ordered AlSe₀.₅S₀.₅ (P6̄m2) (P-6m2 order with 0% unlike pairs) was studied in PBE+D3(BJ), where its formation energy per atom equals -0.78 eV/atom.
r-boron nitride (R3m) was studied in rVV10, where its atomic volume equals 9.0 Å³/atom. In the lab, BN (F-43m) shows a volume of 5.91 Å³/atom (diffraction).
Within PBEsol, ordered CeTe₀.₅S₀.₅ (P4/mmm) (+1% biaxial strain in the (100) plane) is found to have an atomic volume of 26.8 Å³/atom.
Ca₂O₆RuTi (P4/mmm) was studied in SevenNet-0 (machine-learned potential), where its lowest optical phonon frequency at Γ (imaginary shown as negative) equals -203.5 cm-1.
Within PBE, S₂SeTeZn₄ (P1) (P1 order with 50% unlike pairs) is found to have a ρ of 4.760 g/cm3, an average nearest-neighbor distance of 2.413 angstrom, a lattice parameter a of 6.985 angstrom, a length of lattice vector b of 8.067 angstrom and a lattice parameter c of 8.069 angstrom.
hexagonal La2O3 (P-3m1) was studied in PBE, where its atomic volume equals 16.6 Å³/atom. In the lab, La2O3 (Ia-3) shows a volume of 18.62 Å³/atom (diffraction).
Within r2SCAN, BrClO₅Pb₃W (Cmcm) (-2% biaxial strain in the (010) plane) is found to have an atomic volume of 18.9 Å³/atom.
F₂STa (P4/mmm) was studied in r2SCAN (remark: doubtful: it includes the strain energy of another functional's geometry), where its formation energy per atom equals -2.23 eV/atom.
Within r2SCAN, HfN₆Nb₅ (C2/m) (-3.6% uniaxial strain along [100]) is found to have an atomic volume of 10.8 Å³/atom.
Al2MoO6 (P42/mnm) was studied in HSE06, where its calculated minimum direct energy gap equals 2.180 eV.
HfS₈TiZr₂ (C2/m) was studied in rSCAN (remark: doubtful: it includes the strain energy of another functional's geometry), where its formation energy per atom equals -1.74 eV/atom.
AuAg (P63/mmc) was studied in MACE-MPA-0 (machine-learned potential), where its atomic volume equals 21.7 Å³/atom.
Within PBE+D3, ordered InP₀.₄As₀.₆ (R3m) is found to have a formation energy per atom of -0.24 eV/atom.
Sc3CoC4 (Immm) (+3% biaxial strain in the (001) plane) was studied in PBEsol, where its largest Co–ligand distance in the first coordination shell equals 2.055 angstrom and its strain component in the direction normal to (001) equals -1.635 %.
Within r2SCAN, Ge2SSe3 (C2) (-2.4% biaxial strain in the (001) plane) is found to have a direction-averaged hole mass mh (harmonic mean) of 0.548 m_e, an E(ε) − E(0) of 4.444 meV/atom and a direction-averaged in-plane stress σip (positive for tension) of -1.027 GPa.
Within PBE, Al₂GaGeSr₂ (Pmm2) (-0.75% biaxial strain in the (100) plane) is found to have an average DOS within approximately ±0.2 eV of the Fermi level of 0.354 states/eV per atom.
ordered Ta₀.₆Nb₀.₄C (C2/m) (+1.2% biaxial strain in the (001) plane) was studied in PET-OMat-S (machine-learned potential), where its atomic volume equals 11.5 Å³/atom.
Within optB88-vdW, ordered PtGe₀.₅Si₀.₅ (Pmc2₁) is found to have an average DOS within approximately ±0.2 eV of the Fermi level of 0.252 states/eV per atom.
BaY₂Zr (P6̄m2) was studied in PBE, where its atomic volume equals 34.2 Å³/atom.
ReSe₄Sn (P6̄m2) (+3.6% shear strain between [11-20] and [1-100]) was studied in r²SCAN+rVV10, where its average DOS within approximately ±0.2 eV of the Fermi level equals 0.443 states/eV per atom.
AsClCsLa (R3m) was studied in PBEsol, where its CBM effective mass equals 0.77 m_e.
potassium tetrafluoroargentate(II) (I4/mmm) (-0.75% biaxial strain in the (110) plane) was studied in r2SCAN, where its strain component in the direction normal to (110) equals 1.059 %.
Sn2Si2CGe3 (R3m) was studied in PET-MAD-S 1.6 (machine-learned potential) (remark: without LO-TO splitting), where its highest optical phonon frequency at Γ equals 735 cm-1.
Within PBE, GaAl2BN4 (Pm) is found to have a direction-averaged hole mass mh (harmonic mean) of 0.735 m_e.
ordered W₀.₅Mo₀.₅Te₂ (P6̄m2) was studied in LDA, where its CBM effective mass equals 0.45 m_e.
PtS₈Sn₃ (R3̄m) (+0.8% biaxial strain in the (0001) plane) was studied in vdW-DF, where its atomic volume equals 25.5 Å³/atom.
Ga₄SSe₂Te (P3m1) was studied in PET-MAD-S 1.6+D3(BJ) (machine-learned potential), where its Hill shear modulus equals 19.81 GPa, its Hill-averaged Young's modulus equals 49.79 GPa, its elastic stiffness constant C11 equals 93.66 GPa, its elastic stiffness constant C12 equals 25.25 GPa, its elastic stiffness constant C13 equals 11.46 GPa and its elastic stiffness constant C33 equals 45.98 GPa.
Cd₄HfO₈Sn (P2/m) was studied in PBE0@PBE, where its calculated minimum direct energy gap equals 3.118 eV.
lanthanum hexaboride (Pm3̄m) was studied in PBEsol+SOC, where its average DOS within approximately ±0.2 eV of the Fermi level equals 0.134 states/eV per atom.
cubic perovskite GeO₃Ti was studied in PBEsol, where its ρ equals 4.946 g/cm3, its average nearest-neighbor distance equals 2.078 angstrom, its lattice parameter a equals 3.839 angstrom and its mean distance between the germanium site and the 12 closest atoms equals 2.714 angstrom.
S₂Se₂SnZr (C2) was studied in PBE, where its atomic volume equals 33.2 Å³/atom.
ordered GaSe₀.₅S₀.₅ (R3m) (at 1.5 GPa) was studied in PBE+D3(BJ), where its calculated minimum direct energy gap equals 1.124 eV.